DFT results

* cubic LiRhSr2 in Fm-3m, wavelength: 633, thickness: 10: GGA-PBEsol flat-surface solar absorptance 42 %, light transmittance τv of a layer of thickness 10 nm under daylight illumination 36 %, width of the hyperbolic energy window 0.00 eV, reflectance contrast between polarisations at 633 nm 0 points, mean absorption cross section per unit volume of a small sphere in water at wavelengths from 400 to 700 nm 33.3 μm² per μm³, mean absorption cross section per unit volume of a small sphere in water at wavelengths from 700 to 1350 nm 6.3 μm² per μm³
* orthorhombic Cu2Ga2LiY in Cmmm: r²SCAN formation enthalpy -0.39 eV/atom
* tetragonal CMo2Si2Th in P4/mmm: r²SCAN average volume per atom 16.0 Å^3/atom
* triclinic AuCsH2O2 in P1: r²SCAN ρ 5.65 g/cm3, signed distance to the hull of all other phases (positive above) 55 meV/atom, cohesive energy per atom 3.42 eV/atom
* cubic PbPd6Y in Fm-3m: GGA-PBEsol average volume per atom 16.6 Å^3/atom
* monoclinic BNaO5U in Cm: r2SCAN+rVV10 net magnetization 0.00 μB per atom
* tetragonal Ag2Sc2Tc in I4/mmm: r2SCAN, for its lowest face γs 1.13 J/m2, work function Φ 4.09 eV
* orthorhombic CdCsLuTe3 in Cmcm: r2SCAN, of the electrons alone, at long wavelengths refractive index (RI) 2.432, birefringence magnitude 0.439
* Li2TlO(OH) in Amm2: r²SCAN conduction-band effective mass 0.54 m₀
* monoclinic uranyl metavanadate in C2/m: r2SCAN+rVV10 net magnetization 0.00 μB per atom
* cubic perovskite SrCrO3 in Pm-3m: r2SCAN+U maximum atomic magnetic moment μ_max 1.72 μ_B, saturation magnetic polarisation Js 0.00 T, abs(P(EF)) 0.0 %, ferromagnetic stabilization energy relative to the lowest competing magnetic order -44 meV per magnetic atom [experiment: SrCrO3 (tetragonal perovskite, P4/mmm): ordered moment = 0.8 μB (for Cr, minority tetragonal phase)]
* tetragonal lanthanum orthoniobate in I41/a: r²SCAN formation enthalpy -3.42 eV/atom
* monoclinic H2ORb2 in Cm: r2SCAN+rVV10 average volume per atom 19.0 Å^3/atom
* hexagonal AgCaSb in P63mc: HSE calculated smallest valence-to-conduction band separation at the same k-point 1.14 eV
* orthorhombic Ru2ScSi2 in Pbcm: r²SCAN ferromagnetic stabilization energy relative to the lowest competing magnetic order -11 meV per magnetic atom
* HfNb4SnC4 in R3m: r²SCAN net magnetization 0.00 μB per atom
* RbTl3(TeO3)2 in P63/m: r2SCAN+rVV10 formation enthalpy -1.18 eV/atom
* hexagonal KSbTe2 in P63/mmc: r2SCAN+rVV10 calculated VBM–CBM gap 0.88 eV
* orthorhombic Cl5NNa2ORu in Pmn21: r2SCAN+rVV10 signed distance to the hull of all other phases (positive above) 26 meV/atom
* orthorhombic Al3Ti2Zn in Cmmm: r²SCAN average volume per atom 15.5 Å^3/atom
* tetragonal In5IrTh in P4/mmm: PBEsol with the coupling to phonons γ 13.01 mJ/(mol K²)
* rhombohedral sodium hexachloroniobate(V) in R3: r2SCAN+rVV10 average volume per atom 26.3 Å^3/atom [experiment: NaNbCl6 (P21/c): volume = 26.04 Å³/atom (diffraction)]
* LiSrN in P42/mmc: HSE calculated VBM–CBM gap 1.15 eV
* rhombohedral F6GaLiRb2 in R-3m, temperature: 300: Boltzmann equation in PET-MAD, on a structure that the potential relaxed and DFT didn't orientationally averaged κph at T = 300 K from the BTE with MLIP force constants 1.38 W m-1 K-1, κph at 300 K along the most thermally conductive direction, from the BTE using a machine learning potential (MLP) 1.42 W m-1 K-1, lattice contribution to the thermal conductivity at 300 K, minimized over direction (Boltzmann equation, ML interatomic potential) 1.30 W m-1 K-1, lattice thermal conductivity anisotropy ratio κ_max/κ_min at 300 K (BTE, machine-learned potential) 1.09, directionally averaged lattice thermal conductivity κL of the isotopically pure crystal at 300 K from the phonon BTE with an ML potential 1.38 W m-1 K-1, average fractional linewidth Γ/ω at T = 300 K from the phonon BTE with an ML potential 7.5 %